Calculated properties

rhombohedral bismuth selenide, free-standing 2D crystal, 1 layer by LDA (VWN) -> calculated direct gap E$_g$,dir 1.213 eV; vs expt.: Bi2Se3 (tetradymite-type, 6 quintuple layers, R-3m): optical gap 0.5 eV (few layers, film, 6 layers, optical absorption)
Bi$_2$InSbTe$_6$, neutral $\mathrm{Sb_{Te}}$ (next to 1 Bi and 2 In) in a sheet, 20-atom cell by GGA-PBE -> valence band maximum below the vacuum level 5.14 eV
lithium aluminum disulfide (LiAlS$_2$) (R3m, rhombohedral), (11-20) slab, 7.5 Å film by SevenNet-0 (machine-learned potential) -> surface energy γ 0.32 J/m²
ordered Hf$_{0.5}$Zr$_{0.5}$Al$_3$ (I4mm, tetragonal), (100) slab, 4.0 Å film by GGA-PBEsol -> mean nearest-neighbor separation 2.729 Å, distance between the top and bottom atomic planes of the slab 2.866 Å, shortest interatomic contact 2.615 Å
ordered Sn$_{0.25}$Si$_{0.25}$Ge$_{0.5}$ (P-4m2, tetragonal) by DFT-LDA -> crystallographic density D$_x$ 5.042 g/cm3, mean nearest-neighbor separation 2.463 Å, mean Si–neighbor distance (4 nearest neighbors) 2.424 Å, mean Sn–neighbor distance (4 nearest neighbors) 2.580 Å
InSbTe$_3$ (Cc, monoclinic) by PET-OMat-S (machine-learned potential) -> E$_{form}$ -0.14 eV atom⁻¹
In$_2$GaAlSb$_4$ (Cm, monoclinic), (010) slab, 4.5 Å film by GGA-PBE -> surface energy γ 0.33 J/m²
Cd$_2$ZnSe$_3$ (I-4m2, tetragonal) by GGA-PBE -> atomic volume 27.4 Å³/atom
CdO (Fm-3m), neutral Cd interstitial, 32-atom cell, O-rich by PBEsol+D3 -> energy of formation 6.72 eV
nickel bromide (NiBr$_2$) (R-3m, rhombohedral), $\mathrm{In_{Ni}}$, 25% In by r²SCAN+rVV10 -> total spin moment per cell 5.019 μ_B, maximum site-projected spin moment 1.359 μ_B
HgZn3S2Te2 (P1) by GGA-PBEsol -> atomic volume 25.0 Å³/atom
TiMoC$_2$ (R-3m, rhombohedral) by WC -> calculated E$_{gap}$ 0.00 eV
NbW$_2$Si$_6$ (C2/m, monoclinic), (001) slab, 18.1 Å film by DFT-LDA -> work function φ 4.28 eV
hexagonal close-packed zirconium, (10-10) slab, 13.8 Å film by RPBE -> near-Fermi-level density of states (DOS, window half-width ≈ 0.2 eV) 1.270 states/eV per atom
Bi$_2$In$_2$As$_3$Br$_3$ (Cm, monoclinic) by PET-OMAD-S+D3(BJ) (machine-learned potential) -> polycrystalline shear modulus in the Voigt-Reuss-Hill approximation 8.61 GPa, polycrystalline Young's modulus (Hill) 23.91 GPa
ordered GaSe$_{0.75}$S$_{0.25}$ (P3m1, trigonal), neutral $\mathrm{S_{Se}}$ (site 4 of 6), 48-atom cell by r²SCAN+D3(BJ) -> mean radial displacement of the defect's first coordination shell (positive outward) -0.048 Å, maximum host-atom displacement 0.049 Å
C54 titanium digermanide, (001) slab, 13.2 Å film by DFT-LDA (remark: doubtful: it includes the strain energy of another functional's geometry) -> surface energy γ 1.92 J/m²
AuIn$_2$ (Fm-3m, cubic) by GGA-PBE -> near-Fermi-level density of states (DOS, window half-width ≈ 0.4 eV) 0.357 states/eV per atom
ordered In$_{0.5}$Ga$_{0.5}$As (Pmn2$_1$, orthorhombic), (100) slab, 8.3 Å film by LAK (remark: doubtful: it includes the strain energy of another functional's geometry) -> surface energy γ 0.59 J/m²
tungsten mononitride (WN) (P6$_3$/mmc, hexagonal) by GGA-PBEsol -> E$_{form}$ -0.42 eV atom⁻¹; vs expt.: WN (phase not stated): formation enthalpy -0.124 eV/atom
HfMoSi (Pnma, orthorhombic), (001) slab, 8.1 Å film by GGA-PBEsol -> near-Fermi-level density of states (DOS, window half-width ≈ 0.2 eV) 0.608 states/eV per atom
HgZnSeTe (R3m, rhombohedral), (11-20) slab, 4.3 Å film by revPBE -> valence band maximum below the vacuum level 5.31 eV
Ba$_2$ZrNbO$_6$ (P4/mmm, tetragonal) by GGA-PBE -> unit-cell edge length a 4.177 Å, cell length c 8.346 Å
monoclinic AlInGa2Zn2O8 (Pm) by PBE+D3(BJ) -> electron effective mass 0.23 m_e
lithium niobate (LiNbO$_3$) (C2/m, monoclinic) by GGA-PBE (remark: doubtful) -> electron effective mass 1.44 m_e
Zn$_6$P$_3$ICl$_2$, free-standing 2D crystal by GGA-PBE (remark: doubtful) -> valence band maximum below the vacuum level 3.88 eV
Ti2Pt2GeSi (R3m), neutral Pt vacancy (next to 3 Ge, 1 Si and 4 Ti), 24-atom cell, from the pure elements by GGA-PBE (remark: doubtful: it includes the strain energy of another functional's geometry) -> energy of formation 2.68 eV
Mg$_4$Ge$_2$SnSiN$_8$ (P1, triclinic) by PET-MAD-S 1.6 (machine-learned potential) -> atomic volume 12.0 Å³/atom
copper aluminum ditelluride (CuAlTe$_2$) (P-3m1, trigonal), neutral $\mathrm{Cu_{Te}}$, 36-atom cell by GGA-PBEsol -> near-Fermi-level density of states (DOS, window half-width ≈ 0.4 eV) 0.249 states/eV per atom
Ba$_2$SrCdGe$_4$Si (Cm, monoclinic), neutral $\mathrm{Sr_{Ba}}$ (13-fold site), 27-atom cell by GGA-PBEsol -> mean radial displacement of the defect's first coordination shell (positive outward) -0.017 Å, maximum host-atom displacement 0.072 Å
LuScPCl (R3m, rhombohedral) by WC (remark: doubtful: it includes the strain energy of another functional's geometry) -> E$_{form}$ -1.52 eV atom⁻¹
Ga2SeS (C2/m) by r²SCAN+D3(BJ) -> hole effective mass (harmonic mean over directions) 0.385 m_e